When Cd₄Zn₇CoMo₁₂O₄₈ (C2, No. 5) is calculated with hybrid DFT (HSE06), the ΔH_f is -1.79 eV/atom.
We ran DFT (r2SCAN) on Ca2SnSiTe6 (P-1) and found that its density is 4.82 g/cm^3, its formation energy with respect to competing phases is 54 meV per atom, its E_coh is 3.38 eV/atom and its density of states at the Fermi level is 0.14 per eV per atom.
We ran DFT (r2SCAN) on NbSe4 (P4/mcc) and found that its calculated bandgap is 0.00 eV.
We ran DFT (r2SCAN) on CaAgCuCl₄ (Cm, No. 8) and found that its ΔH_f is -1.45 eV/atom.
When LiCaAs (Pnma) is calculated with DFT (r2SCAN), the density is 3.30 g/cm^3, the formation energy with respect to competing phases is -81 meV per atom and the E_coh is 3.41 eV/atom.
We ran r2SCAN+rVV10 on Mn₅PtAs₂ (P2₁/m, No. 11) and found that its cell volume per atom is 15.4 Å³/atom.
When K₅Ti₃F₁₄ (P4/mnc, No. 128) is calculated with r2SCAN+U, the bulk modulus B_0 is 32 GPa.
When ordered AlTe₀.₅S₂.₅ (P1, No. 1) is calculated with r2SCAN+rVV10, the density is 2.96 g/cm^3, the formation energy with respect to competing phases is 54 meV per atom and the E_coh is 3.91 eV/atom.
When Eu₃Dy₂Si₃ (P4/mbm, No. 127) is calculated with DFT (r2SCAN), the cell volume per atom is 27.0 Å³/atom.
When Cs₆BaCl₈ (Fm-3m, No. 225) is calculated with DFT (r2SCAN), the bulk modulus B_0 is 12 GPa.
In the lab, Nb2O5 (phase not stated) shows a formation enthalpy of -1940 kJ/mol (298 K). We ran DFT (r2SCAN) on R-Nb2O5 (C2/m) and found that its ΔH_f is -2.88 eV/atom.
We ran hybrid DFT (HSE06) on K2CuFe2(SH)S3 (Aem2) and found that its calculated E_g (direct) is 2.55 eV.
We ran r2SCAN+U on NaCuMnGeO4 (I-4) and found that its bulk modulus B_0 is 95 GPa.
We ran r2SCAN+rVV10 on BiOS (P-1, No. 2) and found that its density is 7.19 g/cm^3, its formation energy with respect to competing phases is 52 meV per atom and its E_coh is 3.78 eV/atom.
When LiMgCo2Mn4S8 (P-42m) is calculated with DFT (r2SCAN), the maximum atomic magnetic moment μ_max is 4.06 μB, the J_s is 0.47 T, the abs((N_↑ − N_↓)/(N_↑ + N_↓)) at E_F is 100 % and the energy of the lowest non-ferromagnetic order relative to the ferromagnetic state is -164 meV per magnetic atom.
We ran DFT (r2SCAN) on Mn₃Ir₄ (R3, No. 146) and found that its maximum atomic magnetic moment μ_max is 3.66 μB, its J_s is 0.00 T, its abs((N_↑ − N_↓)/(N_↑ + N_↓)) at E_F is 0.00 % and its energy of the lowest non-ferromagnetic order relative to the ferromagnetic state is -211 meV per magnetic atom.
We ran DFT (r2SCAN) on Ca3IrO5 (Amm2) and found that its ΔH_f is -2.42 eV/atom.
When Th₂RuAl₃ (P6₃/mmc, No. 194) is calculated with DFT (r2SCAN), the ΔH_f is -0.54 eV/atom.
We ran HSEsol on Cs₂AgRhCl₆ (Fm-3m, No. 225) and found that its cell volume per atom is 25.5 Å³/atom.
When TlBa₂Hf₂TaO₉ (P-3m1, No. 164) is calculated with DFT (r2SCAN), the ΔH_f is -3.26 eV/atom.
When HfSnO₄ (Pca2₁, No. 29) is calculated with r2SCAN+rVV10, the calculated bandgap is 2.46 eV.
Experimentally, WC (P-6m2) has a bulk modulus of 397 GPa (powder, synchrotron XRD in a diamond anvil cell). When rock-salt tungsten carbide is calculated with DFT (r2SCAN), the bulk modulus B_0 is 385 GPa.
When Cu₂MoO₅ (C2/m, No. 12) is calculated with r2SCAN+U, the cell volume per atom is 13.3 Å³/atom.
When TiV₅GaAl (Cmmm, No. 65) is calculated with DFT (r2SCAN), the density is 5.72 g/cm^3, the formation energy with respect to competing phases is 74 meV per atom, the E_coh is 4.53 eV/atom and the density of states at the Fermi level is 0.87 per eV per atom.
We ran r2SCAN+rVV10 on Y₂MgTe₄ (C222, No. 21) (NM calculation) and found that its ΔH_f is -1.48 eV/atom.
We ran G₀W₀@r2SCAN, before the exciton on MgBO₂F (Pbca, No. 61) and found that its calculated fundamental gap from G0W0 without electron–hole interaction is 10.78 eV.
We ran DFT (r2SCAN) on MgInO₂ (Immm, No. 71) and found that its density is 5.42 g/cm^3, its formation energy with respect to competing phases is 164 meV per atom and its E_coh is 4.54 eV/atom.
We ran DFT (r2SCAN) on HfHO (P-4m2, No. 115) and found that its cell volume per atom is 9.9 Å³/atom.
We ran r2SCAN+U on BaMgVF₆ (C2/c, No. 15) and found that its density is 4.46 g/cm^3 and its formation energy with respect to competing phases is 13 meV per atom.
When Sr₅Bi₆NiO₁₂Cl₆ (Amm2, No. 38) is calculated with r2SCAN+rVV10, the bulk modulus B_0 is 51 GPa.
We ran r2SCAN+DMFT at 600 K with a fixed double counting on CoPd₁₁Tl₁₂ (Fmmm, No. 69) (double counting: fixed, bands: r2scan, kelvin: 600) and found that its smaller of the magnetic-ion shares of the valence and conduction band edge states in DMFT, taken as 0 when no gap exists or a wide band sets it is 0.00 %.
As measured, Sc2Te3 (Fddd) has a volume of 29.41 Å³/atom (298 K, diffraction). We ran r2SCAN+rVV10 on scandium(III) telluride (Immm, No. 71) and found that its cell volume per atom is 30.0 Å³/atom.